Simulation summary

When chalcopyrite AgGaSe₂ is calculated with PBEsol+D3, the calculated band gap is 0.24 eV. Experimentally, it has a band gap of 1.83 eV.
When TiPtSe4 (space group P2/m) (at 8 GPa) is calculated with LDA, the calculated band gap is 0.00 eV.
When α-GaPO₄ (space group P3₁21, no. 152) (P = 8 GPa) is calculated with HSEsol, the calculated band gap is 7.00 eV. When GaPO4 (P3121) at ambient pressure is measured, the band gap is 7.1 eV.
When GeSi₂O₆ (space group C2, no. 5) ((001)-plane biaxial strain: -0.8%) is calculated with PBEsol, the calculated band gap is 4.70 eV.